Simulation summary

Compound & Symmetry & Case & Method & Remark & Result & expt. \\
\hline
Ca1 Si2 & P4$_{3}$32 & in the unit cell of SrSi$_{2}$ & r²SCAN & - & lowest q = 0 optical phonon frequency ν$_{opt}$ (minus sign if imaginary) 51.88 cm-1 & - \\
Lu1 S6 Sc1 Y2 & C2/m & - & r²SCAN & - & average electron effective mass 0.56 m₀ & - \\
LiCdBN2 & I-4m2 & on the lattice of LiMgBN2 & HSE06 & - & calculated direct band gap 3.647 eV; hole effective mass m$_{h}$* harmonically averaged over directions 0.799 m₀; elastic stiffness constant C$_{11}$ 136.3 GPa; elastic stiffness constant C$_{12}$ 159.2 GPa; elastic stiffness constant C$_{13}$ 155.0 GPa; elastic stiffness constant C$_{33}$ 227.2 GPa & - \\
BN & F-43m & +2% biaxial strain in the (111) plane, other dimensions held & PBEsol & without LO-TO splitting & top zone-centre optical mode 1035 cm-1 & unstrained BN (zinc blende, F-43m): highest zone-centre phonon 1055 cm⁻¹ (UV Raman) \\